Task: estimate the GGA-PBE result for a 2D sheet of monoclinic Sn2PtSSe5 (#8) (thickness of 2 layers) (remark: doubtful).
Answer: VBM depth below vacuum 5.65 eV

Q: What does GGA-PBEsol give for rhombohedral Ba3Ta2O8 (#166)?
A: The theoretical band gap is 4.41 eV.

Task: estimate the GGA-PBE result for a 2D sheet of GeSSe.
Answer: length of lattice vector a 3.535 Å and out-of-plane distance between the outermost atoms 2.908 Å

Task: estimate the MACE-MPA-0 (machine-learned potential) result for monoclinic Pt3NiSi4 (#6).
Answer: G_Hill 71.04 GPa and Hill Young's modulus EH 188.2 GPa

Task: estimate the PET-OMat-S (machine-learned potential) result for a neutral indium self-interstitial in rhombohedral ScInO3 (#155) (relative to the pure elements, supercell of 40 atoms).
Answer: formation enthalpy 5.58 eV

Q: What does PBE+D3(BJ) give for MgCdZn2O4 (Cm)?
A: The theoretical lowest direct bandgap is 0.889 eV.

Q: What does PBE0@PBE give for a (11-20)-oriented surface of rhombohedral MgPbSSe (#160) (film thickness 4.0 Å)?
A: The theoretical lowest direct bandgap is 4.188 eV.

Task: estimate the GGA-PBEsol result for tetragonal ordered Cs0.75K0.25Cl0.5I0.5 (#139).
Answer: Debye temperature derived from elastic moduli 117.4 K

Task: estimate the GGA-PBE result for monoclinic Sc2GaAl3N6 (#12).
Answer: shortest interatomic contact 2.046 Å

Q: What does PET-OMat-S (machine-learned potential) give for a neutral Si vacancy (site 2 of 4) in CoNiSi4 (P-1) (36-atom cell, from the pure elements)?
A: The formation enthalpy is 1.89 eV.

Task: estimate the vdW-DF2 result for tetragonal Mn2CoPd (#123).
Answer: average DOS within approximately ±0.2 eV of the Fermi level 0.463 states/eV per atom, average electron speed at the Fermi level 3.748 10⁵ m/s, spin polarisation near the Fermi level 50.40 % and maximum local spin moment 3.568 μ_B

Q: What does GGA-PBEsol give for a (010)-oriented surface of double perovskite MgLa2TiO6 (film thickness 5.6 Å)?
A: The electron affinity χ is 1.93 eV.

Q: What does GGA-PBE give for a slab model of the (0001) surface of Al (aluminum) (ca. 12 Å thick, outermost aluminum exchanged for indium)?
A: The E_vac − EF is 3.66 eV.

Q: What does vdW-DF-cx give for Laves phase KBi2 (remark: doubtful: the k-mesh, or the interpolation on it, may be too coarse)?
A: The average DOS within approximately ±0.4 eV of the Fermi level is 0.331 states/eV per atom.

Task: estimate the SCAN result for a neutral copper interstitial defect in trigonal ordered Ge0.75Si0.25 (#156) (36-atom supercell, Ge-rich conditions) (remark: doubtful: it includes the strain energy of another functional's geometry).
Answer: formation enthalpy 1.52 eV

Task: estimate the GGA-PBEsol result for a (010)-oriented surface of orthorhombic ordered Ta0.5Nb0.5As0.5P0.5 (#44) (film thickness 6.8 Å).
Answer: average nearest-neighbor distance 2.499 Å, film thickness (nucleus to nucleus) 5.577 Å and shortest interatomic contact 2.466 Å

Q: What does SevenNet-0 (machine-learned potential) give for rhombohedral Cs6OBr3Cl (#167)?
A: The E_f is -1.70 eV/atom.

Q: What does r2SCAN+rVV10 give for a (110)-oriented surface of orthorhombic CoNiSi2 (#25) (film thickness 4.3 Å)?
A: The net spin moment is 0.24 μB per atom.

In the lab, PtSe2 (layered 1T, P-3m1) shows a band gap of 1.8 eV (monolayer, scanning tunneling spectroscopy).
Task: estimate the DFT-LDA result for a 2D sheet of CdI2-type platinum diselenide (thickness of 2 layers).
Answer: theoretical band gap 0.18 eV

Q: What does DFT-LDA give for tetragonal Pd4SeO3 (#121)?
A: The average DOS within approximately ±0.4 eV of the Fermi level is 0.338 states/eV per atom and the excess enthalpy over a mechanical mixture of P42/mmc PdO and P42/mmc PdSe is 147.6 meV per atom.

Task: estimate the PBE+D3(BJ) result for a (001)-oriented surface of rock-salt lithium chloride (film thickness 5.1 Å).
Answer: specific surface energy 0.37 J m-2

In the lab, HgS (F-43m) shows a volume of 25.05 Å³/atom (diffraction).
Task: estimate the Stillinger-Weber (force field) result for β-HgS (F-43m).
Answer: mean atomic volume 25.1 Å3/atom

Q: What does GGA-PBE give for sulfur substituting for tellurium in cubic ordered ZnTe0.25Se0.75 (#215) (substituted fraction x = 1/4)?
A: The substitution energy E_sub is -0.80 eV.

Task: estimate the WC result for a (110)-oriented surface of cubic aluminum arsenide (film thickness 12.0 Å) (remark: doubtful: it includes the strain energy of another functional's geometry).
Answer: specific surface energy 0.81 J m-2

Q: What does r2SCAN meta-GGA give for a neutral O vacancy (5-fold site) in YAlO3 (Imma) (40-atom cell)?
A: The average nearest-neighbor outward relaxation at the defect site is 0.004 Å and the maximum host-atom displacement is 0.051 Å.

Q: What does PBE+D3(BJ) give for neutral tungsten on the molybdenum site in hexagonal ordered W0.5Mo0.5S2 (#187) (relative to the pure elements, supercell of 24 atoms)?
A: The formation enthalpy is 0.14 eV.

Task: estimate the PBE+D3 result for rhombohedral ordered Hg0.2Zn0.8Se0.4S0.2Te0.4 (#160) (remark: doubtful: it includes the strain energy of another functional's geometry).
Answer: excess enthalpy over a mechanical mixture of R3m HgZn4Se3Te2 and R3m HgZn4S3Te2 4.556 meV per atom

Q: What does rev-vdW-DF2 give for a 2D sheet of monoclinic FeNiCl4 (#12) (layer number N = 1)?
A: The energy of cleavage is 0.24 J m-2.

Task: estimate the GGA-PBE result for trigonal K9Te3H2F (#164).
Answer: mh* (harmonic average over directions) 0.869 m_e

Task: estimate the HSE06@PBE result for a (100)-oriented surface of tetragonal ordered SrHf0.5Zr0.5O3 (#87) (film thickness 5.7 Å).
Answer: theoretical lowest direct bandgap 5.302 eV

Task: estimate the GGA-PBEsol result for In2GeSiO7 (Cm).
Answer: mean atomic volume 12.5 Å3/atom

Task: estimate the HSE06@PBE result for a 2D sheet of monoclinic Bi3SbTe6 (#6) (thickness of 2 layers) (remark: doubtful).
Answer: electron affinity χ 4.19 eV